Computed values

When DyTlS2 (R-3m) (start: r²SCAN) is calculated with G0W0 from r2SCAN (remark: 4f levels left out), the lowest direct Eg^QP (G0W0 from r2SCAN) is 3.70 eV and the minimum direct gap minus fundamental gap from G0W0 on top of r2SCAN is 1.14 eV. We ran HSE on NaSrPdAlS4 (I-4) and found that its net spin moment is 0.00 μB/atom. When W3V2O14 (Cm) is calculated with r2SCAN+D4, the density is 5.60 g/cm3 and the ΔE vs. competing phases is 51 meV/atom. When Sc2GeTe4 (R-3m) is calculated with r2SCAN+rVV10, the calculated bandgap is 0.84 eV. We ran r2SCAN+rVV10 on NbAgO3 (P4mm) and found that its volume is 12.4 Å³/atom. In the lab, NbAgO3 (Pbcm) shows a volume of 12.15 Å³/atom (292 K, diffraction). We ran r²SCAN on CaLaGe3 (Cmcm) and found that its density is 5.45 g/cm3, its ΔE vs. competing phases is 29 meV/atom, its atomisation energy per atom is 4.27 eV atom⁻¹ and its density of states at the Fermi level is 0.50 per eV per atom. We ran the study of doping limits (r2SCAN, against HSE06's band edges) on In2Cs3Sb3 (Cmcm) and found that its n-type doping limit below the CBM is -0.48 eV. When the (112) surface of YbPtInGa (Pnma) is calculated with RPBE, the ΔE_H (RPBE) is -0.31 eV. When Ag2Te4O11 (P-1) is calculated with r2SCANh, the net spin moment is 0.00 μB/atom. When the (201) surface of Nb4C3 (Cmmm) is calculated with r²SCAN, the r²SCAN adsorption energy E_ads of molecularly adsorbed NH3 is -0.95 eV. We ran r2SCAN, against HSE06's band edges on F at an interstitial site in Nb2BaO6 (C2221) and found that its position of the defect's donor level below E_CBM is 2.50 eV, its deepest defect energy level (above the VBM or below the CBM, whichever is closer) is 1.94 eV and its acceptor charge transition level referenced to the VBM is 1.94 eV. We ran HSE on MnGeO7S (P-3) and found that its calculated minimum vertical gap between the valence and conduction bands is 2.61 eV and its calculated Eg (with SOC) is 2.55 eV. We ran HSE on ThTe2 (Pnma) and found that its calculated minimum vertical gap between the valence and conduction bands is 0.53 eV and its calculated Eg (with SOC) is 0.22 eV. We ran r²SCAN on Bi2Fe4O9 (Pbam) and found that its site magnetic moment (max.) is 3.82 Bohr magnetons, its magnetization is 0.00 T and its ferromagnetic stabilization energy relative to the lowest competing magnetic order is -284 meV per magnetic atom. In experiments on it, the ordered moment is 3.73 μB (single crystal, for Fe, 15 K, single-crystal neutron diffraction). We ran r²SCAN on Zr7Y2P10 (C2/m) and found that its volume is 20.3 Å³/atom. We ran NEVPT2 on akimotoite (MgSiO3) (R-3) and found that its Ni²⁺ ³A_2 → ³T_2 transition energy is 1.01 eV, its E(³T_1(F)) of Ni²⁺ is 1.71 eV and its E(³T_1(P)) of Ni²⁺ is 3.31 eV. When RbFeCO6Se(10-17) surface (R3) is calculated with r2SCAN+U+rVV10 (remark: may be polar), the surface energy per unit area is 0.44 J/m^2. We ran r²SCAN on Hf3Lu2N6(1 3 1) surface (C2/m) and found that its valence band maximum below the vacuum level is 3.93 eV. When In2Zr4N (I41/amd) is calculated with r²SCAN, the volume is 19.6 Å³/atom. We ran r2SCAN+rVV10 on Li4C3 (C2/m) and found that its density is 1.57 g/cm3, its ΔE vs. competing phases is 6 meV/atom and its atomisation energy per atom is 4.32 eV atom⁻¹. We ran r2SCANh on Al16GaCu8Ag7S32 (Cm) and found that its net spin moment is 0.00 μB/atom. We ran the study of adsorption in BEEF-vdW (on RPBE's structures) on Ir3RuCs2SiAs3(0 0 1) surface (P1) (slab: large) and found that its BEEF-vdW ensemble spread in ΔE_ads(CO) is 0.18 eV. When Cd3HgTe4 (P-43m) is calculated with r2SCAN+rVV10, the net spin moment is 0.00 μB/atom. When NbK3TeS3 (Pnma) is calculated with HSE, the calculated minimum vertical gap between the valence and conduction bands is 2.90 eV.